Computed values

As measured, CuZn (Pm-3m) has a = 2.945 Å (diffraction) and a density of 8.32 g/cm³ (zhanghengite, calculated from X-ray cell). When β-brass (CuZn) [Pm3̄m, cubic] is calculated with DFT (r2SCAN), the cell parameter a is 2.918 Å, the density ρ is 8.613 g/cc, the average nearest-neighbor distance ⟨dNN⟩ is 2.527 Å and the mean Zn–neighbor distance (8 nearest neighbors) is 2.527 Å.

When MgHg₂STe₂ [Cm, monoclinic] is calculated with DFT-LDA, the theoretical energy band gap is 0.0 eV.

We ran DFT (PBEsol) on Cd₂MgS₃ [P3̄m1, trigonal] and found that its lowest optical-branch frequency at the BZ center (negative for an imaginary mode) is 79.02 cm⁻¹, its κl,avg (300 K) is 2.172 W/m-K, its in-plane (⊥ c) lattice thermal conductivity at 300 K is 2.233 W/m-K, its lattice thermal conductivity κL along c at 300 K is 2.050 W/m-K and its average κL at 300 K (isotopically pure) is 2.180 W/m-K.

We ran DFT (PBEsol) on Zn₂CdSTe₂ [I4̄m2, tetragonal] (remark: without LO-TO splitting) and found that its highest Γ-point phonon frequency is 255 cm⁻¹.

When MgLu3O [Pm-3m] (+3% biaxial strain in the (111) plane, other dimensions held) is calculated with hybrid DFT (HSE06) (remark: without LO-TO splitting), the highest Γ-point phonon frequency is 299 cm⁻¹.

When HgPb₄SSe₄ [R3m, rhombohedral] is calculated with r2SCAN+SOC, the volume is 36 Å3/atom.

When SnPtSe [Pca2₁, orthorhombic] is calculated with DFT (r2SCAN), the hole effective mass mh* harmonically averaged over directions is 0.317 m0.

When Sn3PbF4Br4 [Cm] is calculated with rVV10, the S-wave velocity of the polycrystalline material is 1.298 km/s and the elastic Debye temperature θD is 145.7 K.

When PtScMg [Cmcm, orthorhombic] (under biaxial strain of -1.5% in the (001) plane) is calculated with PET-OMat-S (machine-learned potential) (remark: without LO-TO splitting), the highest Γ-point phonon frequency is 366 cm⁻¹.

We ran HSE06+D3 on Bi2OS2 [P4/nmm] and found that its volume is 22 Å3/atom.

When Pb₆SSe₄Te [P3m1, trigonal] is calculated with DFT (PBEsol) (remark: doubtful: the gap is so narrow that the bands may be inverted), the electron effective mass m* is 0.11 m0.

We ran DFT (r2SCAN) on PtCa₂LaBa [P4/mmm, tetragonal] and found that its E_form is -0.5 eV atom⁻¹.